Simulation summary

Within GGA-PBEsol, an ultrathin sheet of Zn3FeBr8 is found to have a density of states N(E) averaged over approximately EF ± 0.2 eV of 0.449 states/eV per atom, a near-EF spin polarization of -100 % and a maximum spin magnetic moment on a single atom of 3.438 Bohr magnetons.
BeHg2 (Amm2) (on the lattice of BeZn2) was studied in DFT-LDA, where its density of states N(E) averaged over approximately EF ± 0.2 eV equals 0.099 states/eV per atom.
Within DFT-LDA, Hf2ZrCN2 (P3m1) is found to have a density of states N(E) averaged over approximately EF ± 0.2 eV of 0.282 states/eV per atom.
hexagonal LaPt5 (P6/mmm, hexagonal) was studied in WC (remark: doubtful), where its density of states N(E) averaged over approximately EF ± 0.2 eV equals 0.724 states/eV per atom.
cubic lanthanum iron oxide (Pm-3m, cubic) (at 3 GPa) was studied in GGA-PBEsol, where its density of states N(E) averaged over approximately EF ± 0.2 eV equals 0.455 states/eV per atom, its near-EF spin polarization equals -62.88 % and its maximum spin magnetic moment on a single atom equals 2.280 Bohr magnetons. Measurements on LaFeO3 (orthorhombic perovskite, Pnma) at ambient pressure find an ordered moment of 4.6 μB (for Fe).
orthorhombic SbB3N4 (Pmm2, orthorhombic) was studied in PBE+D3(BJ), where its density of states N(E) averaged over approximately EF ± 0.2 eV equals 0.219 states/eV per atom.
orthorhombic Nb2W3 (Fmmm, orthorhombic) (under biaxial strain of -3% in the (001) plane) was studied in AM05, where its density of states N(E) averaged over approximately EF ± 0.2 eV equals 0.487 states/eV per atom, its E(ε) − E(0) equals 42.27 meV atom⁻¹ and its average of the two in-plane principal stresses (tension taken as positive) equals -14.66 GPa.
TiIr2Al (P4/mmm) (on the lattice of TiCo2Al) was studied in r2SCAN meta-GGA, where its density of states N(E) averaged over approximately EF ± 0.2 eV equals 0.764 states/eV per atom, its Fermi velocity averaged over the Fermi surface equals 3.338 10⁵ m/s, its C11 equals 625.4 GPa, its C12 equals 254.3 GPa, its C13 equals 443.5 GPa and its C33 equals 398.2 GPa.
Within rSCAN, an ultrathin sheet of niobium(IV) telluride is found to have a density of states N(E) averaged over approximately EF ± 0.2 eV of 0.962 states/eV per atom.
zinc-blende gallium bismide (F-43m, cubic) was studied in r2SCAN+rVV10, where its density of states N(E) averaged over approximately EF ± 0.2 eV equals 0.067 states/eV per atom.
Within GGA-PBE, cubic TiAl3N4 (Pm-3m, cubic) (keeping the TiGa3N4 lattice) is found to have a density of states N(E) averaged over approximately EF ± 0.2 eV of 0.222 states/eV per atom, a near-EF spin polarization of 7.95 % and a maximum spin magnetic moment on a single atom of 0.163 Bohr magnetons.
Nb4VC5 (R-3m) (-1% biaxial strain in the (11-20) plane) was studied in r2SCAN meta-GGA, where its density of states N(E) averaged over approximately EF ± 0.2 eV equals 0.399 states/eV per atom.
tetragonal WMoS6 (P4/mmm, tetragonal) (at 4 GPa) was studied in WC (remark: doubtful), where its density of states N(E) averaged over approximately EF ± 0.2 eV equals 0.603 states/eV per atom.
tetragonal HfCoNiSi2 (I-4m2, tetragonal) (under biaxial strain of -0.75% in the (100) plane) was studied in DFT-LDA, where its density of states N(E) averaged over approximately EF ± 0.2 eV equals 0.756 states/eV per atom and its maximum spin magnetic moment on a single atom equals 0.000 Bohr magnetons.
Within GFN1-xTB (tight binding), SnSi4Ge5 (R3m) (-1.5% biaxial strain in the (10-10) plane) is found to have a density of states N(E) averaged over approximately EF ± 0.2 eV of 0.054 states/eV per atom, an E(ε) − E(0) of 4.464 meV atom⁻¹ and an average of the two in-plane principal stresses (tension taken as positive) of -1.971 GPa.
hexagonal Li4InGe (P-6m2, hexagonal) was studied in revTPSS, where its density of states N(E) averaged over approximately EF ± 0.2 eV equals 0.319 states/eV per atom.
Within DFT-LDA, tetragonal YIn2GaN4 (I4/mmm, tetragonal) (remark: doubtful) is found to have a density of states N(E) averaged over approximately EF ± 0.2 eV of 0.011 states/eV per atom.
Within PBE+D3(BJ), Sn2S2SeTe (P3m1) is found to have a density of states N(E) averaged over approximately EF ± 0.2 eV of 0.235 states/eV per atom.
hexagonal CdPbSe2 (P-6m2, hexagonal) was studied in revTPSS, where its density of states N(E) averaged over approximately EF ± 0.2 eV equals 0.298 states/eV per atom.
L21 MnNi2Ge was studied in SCAN, where its density of states N(E) averaged over approximately EF ± 0.2 eV equals 0.538 states/eV per atom, its Fermi velocity averaged over the Fermi surface equals 5.101 10⁵ m/s, its near-EF spin polarization equals -19.52 % and its maximum spin magnetic moment on a single atom equals 3.796 Bohr magnetons.
LaIrSi3 (I4mm) was studied in GGA-PBEsol, where its density of states N(E) averaged over approximately EF ± 0.2 eV equals 0.331 states/eV per atom.
Within GGA-PBEsol, monoclinic CoPd2NiGe4 (Pm, monoclinic) ((001) plane strained biaxially by +2%, remaining dimensions unchanged) is found to have a density of states N(E) averaged over approximately EF ± 0.2 eV of 0.350 states/eV per atom, an E(ε) − E(0) of 11.82 meV atom⁻¹ and an average of the two in-plane principal stresses (tension taken as positive) of 6.344 GPa.
Within r2SCAN meta-GGA, HfMnSi2 (Pmn21) is found to have a density of states N(E) averaged over approximately EF ± 0.2 eV of 0.616 states/eV per atom, a near-EF spin polarization of -40.46 % and a maximum spin magnetic moment on a single atom of 2.253 Bohr magnetons.
tetragonal Co3Cu3Cd2N2 (P-4m2, tetragonal) was studied in GGA-PBE, where its density of states N(E) averaged over approximately EF ± 0.2 eV equals 0.463 states/eV per atom, its near-EF spin polarization equals -42.66 % and its maximum spin magnetic moment on a single atom equals 1.000 Bohr magnetons.